Calculated properties

We ran hybrid DFT (HSE06) on MnAl2O4 spinel (Fd-3m) and found that its largest atomic magnetic moment is 4.01 μ_B, its spontaneous magnetization is 0.00 T and its energy of the lowest non-ferromagnetic order relative to the ferromagnetic state is -29 meV per magnetic atom. Experiment gives it an ordered moment of 3.7 μB (spinel, for Mn, neutron diffraction).
When 3R-NbS2 (R3m, no. 160) is calculated with r²SCAN+rVV10, the largest atomic magnetic moment is 0.43 μ_B, the spontaneous magnetization is 0.00 T and the energy of the lowest non-ferromagnetic order relative to the ferromagnetic state is -9 meV per magnetic atom.
We ran r²SCAN+U on Mn2CrSbO6 (R3, no. 146) and found that its largest atomic magnetic moment is 4.17 μ_B, its spontaneous magnetization is 0.00 T and its energy of the lowest non-ferromagnetic order relative to the ferromagnetic state is -31 meV per magnetic atom. In experiments on Mn2CrSbO6 (P21/c), the ordered moment is 4.8 μB (for Mn, 2 K, neutron powder diffraction).
When Cr3Ta8O24 (P2/m) is calculated with r²SCAN+U (remark: the magnetic order is undecided), the largest atomic magnetic moment is 2.67 μ_B, the spontaneous magnetization is 0.08 T, the abs((N_↑ − N_↓)/(N_↑ + N_↓)) at EF is 1 % and the energy of the lowest non-ferromagnetic order relative to the ferromagnetic state is -4 meV per magnetic atom.